{"formula": "MgH2MoO5", "sg": "P-1", "xc": "GGA-PBEsol", "volume per atom [Å3/atom]": 12, "measured": "volume 11.79 Å³/atom (diffraction)"}
{"formula": "InGa3P4", "sg": "Cm", "xc": "GGA-PBE", "volume per atom [Å3/atom]": 22}
{"formula": "ZrGeO4", "sg": "Cmmm", "xc": "SevenNet-0+D3(BJ) (machine-learned potential)", "volume per atom [Å3/atom]": 11, "measured": "ZrGeO4 (I41/a): volume 10.41 Å³/atom (diffraction)"}
{"formula": "HgMg2ZnS2Te2", "sg": "P1", "xc": "MACE-MPA-0+D3(BJ) (machine-learned potential)", "volume per atom [Å3/atom]": 27}
{"formula": "Pb4SnTe2S3", "sg": "C2/m", "xc": "MACE-MPA-0 (machine-learned potential)", "volume per atom [Å3/atom]": 30}
{"formula": "Li2Ag2SO", "sg": "Immm", "xc": "SevenNet-0 (machine-learned potential)", "volume per atom [Å3/atom]": 18}
{"formula": "ZrCrCN", "sg": "P3m1", "xc": "GGA-PBEsol", "volume per atom [Å3/atom]": 11}
{"formula": "SbTiO3", "sg": "R3m", "xc": "r2SCAN meta-GGA", "volume per atom [Å3/atom]": 14}
{"formula": "MoGeSi", "sg": "I4mm", "xc": "PET-OMat-S (machine-learned potential)", "volume per atom [Å3/atom]": 14}
{"formula": "LiAgNb2N3F3", "sg": "C2", "xc": "SevenNet-0 (machine-learned potential)", "volume per atom [Å3/atom]": 14}
{"formula": "TiCo2Hg", "sg": "Fm-3m", "xc": "r2SCAN meta-GGA", "volume per atom [Å3/atom]": 14}
{"formula": "KLiTaNbO6", "sg": "R3", "xc": "GGA-PBEsol", "volume per atom [Å3/atom]": 12}
{"formula": "gamma-InSe", "sg": "R3m", "xc": "MACE-MPA-0+D3(BJ) (machine-learned potential)", "volume per atom [Å3/atom]": 30}
{"formula": "NbMoB4", "sg": "P6/mmm", "xc": "GGA-PBEsol", "volume per atom [Å3/atom]": 9}
{"formula": "GeSb2Se2Te2", "sg": "R3m", "xc": "DFT-LDA", "volume per atom [Å3/atom]": 27}
{"formula": "zinc-blende GaAs", "sg": "F-43m", "xc": "GGA-PBEsol", "volume per atom [Å3/atom]": 23, "measured": "volume 22.59 Å³/atom (diffraction)"}
{"formula": "Sb2SSeTe", "sg": "R3m", "xc": "DFT-LDA", "volume per atom [Å3/atom]": 26}
{"formula": "Mg6CdIn", "sg": "P4/mmm", "xc": "GGA-PBE", "volume per atom [Å3/atom]": 23}
{"formula": "CuMnSe2", "sg": "R-3m", "xc": "PET-OMat-S (machine-learned potential)", "volume per atom [Å3/atom]": 18}
{"formula": "rhombohedral CrBr3", "xc": "DFT-LDA", "volume per atom [Å3/atom]": 25, "measured": "volume 25.74 Å³/atom (diffraction)"}
{"formula": "CaCdGeP2", "sg": "P6_3mc", "xc": "MACE-MPA-0+D3(BJ) (machine-learned potential)", "volume per atom [Å3/atom]": 23}
{"formula": "rhombohedral Bi", "sg": "R-3m", "xc": "r2SCAN meta-GGA", "volume per atom [Å3/atom]": 37, "measured": "volume 34.99 Å³/atom (4 K, diffraction)"}
{"formula": "trigonal Te", "sg": "P3_121", "xc": "DFT-LDA", "volume per atom [Å3/atom]": 32, "measured": "volume 34.00 Å³/atom (diffraction)"}
{"formula": "SnSiC2", "sg": "P63mc", "xc": "GGA-PBE", "volume per atom [Å3/atom]": 13}
{"formula": "In4ScAlAs2N4", "sg": "P3m1", "xc": "GGA-PBEsol", "volume per atom [Å3/atom]": 18}
{"formula": "InGa3Sb4", "sg": "P-43m", "xc": "GGA-PBE", "volume per atom [Å3/atom]": 32}
{"formula": "PrAg2Si2", "sg": "I4/mmm", "xc": "GGA-PBE", "volume per atom [Å3/atom]": 19, "measured": "volume 19.15 Å³/atom (diffraction)"}
{"formula": "RbZnBr3", "sg": "P6_3/mmc", "xc": "GGA-PBE", "volume per atom [Å3/atom]": 32}
{"formula": "SnGeO4", "sg": "Pmn2_1", "xc": "MACE-MPA-0 (machine-learned potential)", "volume per atom [Å3/atom]": 11}
{"formula": "H4CdZnO4", "sg": "P2/m", "xc": "r2SCAN+D3(BJ)", "volume per atom [Å3/atom]": 9}
{"formula": "β-Si3N4", "xc": "GGA-PBE", "volume per atom [Å3/atom]": 11, "measured": "volume 10.39 Å³/atom (150 K, diffraction)"}
{"formula": "D03 Mn3Si", "xc": "PET-OMat-S (machine-learned potential)", "volume per atom [Å3/atom]": 11, "measured": "volume 11.67 Å³/atom (diffraction)"}